Computed values

When tetragonal Pt2Si (I4/mmm, tetragonal) is calculated with r²SCAN, the ρab (phonon-limited, 300 K) is 4.660 uOhm cm, the ρph(300 K) along c is 3.552 uOhm cm, the electron-phonon coupling constant λ is 0.267 and the electronic mean free path at T = 300 K is 35.83 nm. In the lab, Pt2Si (I4/mmm) shows a resistivity of 35.2 μΩ cm (film, 295 K, four-point probe).
When 4H-Ag (P63/mmc) is calculated with GGA-PBEsol, the ρab (phonon-limited, 300 K) is 1.828 uOhm cm, the ρph(300 K) along c is 1.790 uOhm cm, the electron-phonon coupling constant λ is 0.130 and the electronic mean free path at T = 300 K is 48.30 nm. In the lab, Ag (Fm-3m) shows a resistivity of 1.59 μΩ cm (bulk) and an electron–phonon coupling constant of 0.1 (empirical, from tunnelling, Tc and specific heat).
We ran r²SCAN on trigonal HfTi2N3 (P-3m1, trigonal) and found that its ρab (phonon-limited, 300 K) is 24.14 uOhm cm, its ρph(300 K) along c is 23.45 uOhm cm, its electron-phonon coupling constant λ is 0.790 and its electronic mean free path at T = 300 K is 3.635 nm.
We ran GGA-PBEsol on hexagonal Ni3C (P6_322, hexagonal) (at the lattice parameters of Ni3N) and found that its ρab (phonon-limited, 300 K) is 18.53 uOhm cm, its ρph(300 K) along c is 11.91 uOhm cm, its electron-phonon coupling constant λ is 0.258 and its electronic mean free path at T = 300 K is 6.510 nm.
We ran GGA-PBEsol on NiAs-type SnCu (P6_3/mmc, hexagonal) (+1.2% (0001) biaxial strain) and found that its ρab (phonon-limited, 300 K) is 5.378 uOhm cm, its ρph(300 K) along c is 7.265 uOhm cm, its electron-phonon coupling constant λ is 0.347 and its electronic mean free path at T = 300 K is 15.82 nm.
When hexagonal HfB2 (ε = -2.4% along [0001], all other strain components zero) is calculated with GGA-PBEsol, the ρab (phonon-limited, 300 K) is 4.105 uOhm cm, the ρph(300 K) along c is 5.222 uOhm cm, the electron-phonon coupling constant λ is 0.118 and the electronic mean free path at T = 300 K is 52.70 nm. When unstrained HfB2 (P6/mmm) is measured, the resistivity is 11 μΩ cm and the resistivity is 10 μΩ cm.
When Ru3Cu (P-6m2) is calculated with r²SCAN, the ρab (phonon-limited, 300 K) is 9.086 uOhm cm, the ρph(300 K) along c is 14.32 uOhm cm, the electron-phonon coupling constant λ is 0.390 and the electronic mean free path at T = 300 K is 7.032 nm.
When trigonal ZrNbN (P3m1, trigonal) (at the lattice parameters of ZrWN) is calculated with r²SCAN, the ρab (phonon-limited, 300 K) is 26.56 uOhm cm, the ρph(300 K) along c is 18.66 uOhm cm, the electron-phonon coupling constant λ is 0.237 and the electronic mean free path at T = 300 K is 11.57 nm.